Within HSE06@PBE, an ultrathin sheet of Sb₂S₃ (antimony sulfide) (in-plane strain: +1.6%, biaxial) is found to have an ionization potential of 6.19 eV.
CaCuOS (space group Pmmm) was studied in SevenNet-l3i5 (machine-learned potential), where its heat of formation equals -1.19 eV/atom.
Within DFT-PBEsol, CoCuNiPt (space group Pmmm, orthorhombic) is found to have a total DOS at the Fermi energy of 1.340 states/eV per atom, an average vF of 2.584 10⁵ m/s, an electron spin polarization in an energy window around EF of -62.17 % and a largest on-site spin moment of 1.744 μ_B.
Within DFT-PBEsol, MoRuSi (space group F-43m) is found to have a crystallographic density Dx of 7.847 g/cc, a mean distance to the closest neighbouring atom of 2.492 Å, a unit-cell parameter a of 5.754 Å and a ⟨dNN⟩ (Mo site, 4-fold coordination) of 2.492 Å.
In the lab, LaCuOSe (P4/nmm) shows a volume of 18.19 Å³/atom (diffraction). LaCuOSe (lanthanum copper oxyselenide) (space group P4/nmm, tetragonal) was studied in DFT-PBEsol, where its volume equals 17.4 Å^3/atom.
NTiZr (space group Pmn2₁, orthorhombic) was studied in PET-OMat-S (machine-learned potential), where its min. optical phonon freq. at Γ (imag. as negative) equals 91.36 cm^-1.
CoF₄Na (space group Cmmm, orthorhombic) (biaxially strained by -1.5% in the (001) plane) was studied in LDA+U, where its theoretical bandgap equals 1.82 eV.
Within PET-OMAD-S (machine-learned potential), NaBiO2 (space group C2/c) (remark: without LO-TO splitting) is found to have a highest phonon wavenumber at q = 0 (without LO–TO splitting) of 445 cm^-1.
Within vdW-DF-cx, AuScZn₂ (space group Fm3̄m, cubic) is found to have a C44 of 79.27 GPa and a ν_VRH of 0.331.
CoFeSi₄ (space group R3̄m, rhombohedral) (under uniaxial strain of -1.2% in the [11̄00] direction) was studied in DFT-PBE, where its D(E) averaged from about 0.2 eV below to about 0.2 eV above EF equals 0.590 states/eV per atom.
Mg3Sn (space group Pm-3m) was studied in MS2, where its volume equals 22.1 Å^3/atom.
Within PBE+rVV10L, CdCl2-type CoCl2 (space group R-3m) (+1.6% uniaxial strain along [11-20]) is found to have a magnetic moment per atom of 1.00 μ_B/atom.